Calculated properties

ScInN2 (P4/mmm), +3.6% uniaxial strain along [110], other dimensions held by PBEsol → lowest optical phonon at the zone centre (negative if imaginary) -37.76 cm⁻¹
BaSrO₂ (P4/mmm, #123), at a pressure of 3 GPa by PBE → calculated smallest direct gap 2.112 eV
Cd4SSe2Te (P3m1), P3m1 order with 10% unlike pairs by PW91 (remark: doubtful: it includes the strain energy of another functional's geometry) → formation energy -0.6 eV/atom
TaCo₂ (Fd3̄m, #227), biaxially strained by -0.5% in the (111) plane by r²SCAN → calculated band gap 0.0 eV
Au₂PdSn₃ (R3̄c, #167) by SevenNet-0 (machine-learned potential) (remark: without LO-TO splitting) → highest zone-center phonon 133 cm-1
CdRhPtBi (F-43m) by PBEsol → volume 18 Å³/atom
Zr2VPd3Si3 (Amm2) by revTPSS → calculated band gap 0.0 eV
Heusler FeNi₂Si by LAK → magnetic moment 0.9 μB/atom
InBP₂ (P3m1, #156) by PBE → density of states within about 0.2 eV of the Fermi level 0.096 states/eV per atom
PbSi5Ge6 (Cm) by MACE-MPA-0 (machine-learned potential) (remark: without LO-TO splitting) → highest zone-center phonon 319 cm-1
SiSn (Cm, #8) by PBE → formation energy 0.1 eV/atom
15R-SiC, biaxially strained by -0.5% in the (0001) plane by PBEsol (remark: without LO-TO splitting) → highest zone-center phonon 928 cm-1 [experiment: unstrained SiC (15R, R3m): highest zone-centre phonon 965 cm⁻¹ (Raman)]
LuRe₆Sn₆ (P6/mmm, #191), (0001)-plane biaxial strain: +2.4%, cell clamped out of plane by PBEsol → mean distance to the nearest neighbour 2.856 Å, shortest distance from Lu to its first shell of neighbours 3.169 Å, longest distance from Lu to its first shell of neighbours 3.615 Å
LiTlSnSb₂ (P4̄m2, #115) by WC → density of states within about 0.2 eV of the Fermi level 0.300 states/eV per atom
GeSi₅ (I4̄m2, #119), (110)-plane biaxial strain: -1.5%, cell clamped out of plane by GFN1-xTB (tight binding) → lowest optical phonon at the zone centre (negative if imaginary) 90.50 cm⁻¹
GdLaPd₄ (F4̄3m, #216), biaxially strained by +2% in the (001) plane by LDA (remark: doubtful) → density of states within about 0.2 eV of the Fermi level 0.553 states/eV per atom, spin polarisation near the Fermi level -42.99 %
Bi₄P (I4/mmm, #139) by PBEsol (remark: doubtful: the k-mesh, or the interpolation on it, may be too coarse) → density of states within about 0.2 eV of the Fermi level 0.591 states/eV per atom
Fe3Co2Ni7 (Pmmm) by PBE → formation energy -0.1 eV/atom
LiAl₂ (Fm3̄m, #225) by PET-OMAD-S (machine-learned potential) → formation energy 0.2 eV/atom
NbMo₂GeSi₅ (Cm, #8) by PBEsol → density of states within about 0.2 eV of the Fermi level 0.312 states/eV per atom
α-Ti₃C₂Si by PBEsol → volume 12 Å³/atom [experiment: volume 11.89 Å³/atom (diffraction)]
GeBiSb₃Te₇ (P3m1, #156), biaxially strained by -4.5% in the (112̄0) plane by rev-vdW-DF2 → calculated band gap 0.0 eV
CrNiSe2 (P-3m1), -0.8% uniaxial strain along [1-100] by HSEsol → calculated band gap 0.0 eV
β-tridymite SiO₂, +2.4% uniaxial strain parallel to [112̄0] by r²SCAN → calculated band gap 6.0 eV [experiment: unstrained SiO2 (phase not stated): band gap 9.0 eV (300 K)]